DFT results

Compound & Space group & Theory & Remark & Result & observed \\
\hline
Cs2RbAuC4N4 & Cc & HSE06 & - & electron band mass 1.27 m_e & - \\
yttrium indium oxide (YInO₃) & Pnma, No. 62 & HSE06 & - & calculated band gap 4.3 eV & YInO3 (P63cm): band gap = 3.8 eV (powder, diffuse reflectance edge) \\
ZrRuAl & Cmcm & TM & - & density of states within about 0.2 eV of the Fermi energy 0.575 states/eV per atom & - \\
SnPt₂S₄Se₂ & P3m1, No. 156 & HSE06+D3(BJ) & - & single-crystal elastic constant C33 39.51 GPa; single-crystal elastic constant C44 25.93 GPa; polycrystalline Poisson's ratio ν (Hill average) 0.231 & - \\
Ca₄Ga₂Al & R-3m, No. 166 & PBEsol & - & single-crystal elastic constant C33 68.34 GPa; single-crystal elastic constant C44 24.47 GPa; polycrystalline Poisson's ratio ν (Hill average) 0.230; aggregate compressional wave velocity V_P 4.622 km s⁻¹; transverse acoustic velocity v_T in polycrystalline form 2.738 km s⁻¹; Debye temperature derived from elastic moduli 301.5 K & - \\
cobalt disilicide (CoSi₂) & I4/mcm, No. 140 & r2SCAN & - & mean atomic volume 12 Å³ per atom & CoSi2 (Fm-3m): volume = 12.87 Å³/atom (diffraction) \\
HgCd₄Se₄Te & Imm2, No. 44 & HSE06 & without LO-TO splitting & highest phonon wavenumber at q = 0 (without LO–TO splitting) 187 1/cm & - \\
GaSc₃N₃As & P3m1, No. 156 & RPA@r2SCAN & - & heat of formation -1.0 eV atom⁻¹ & - \\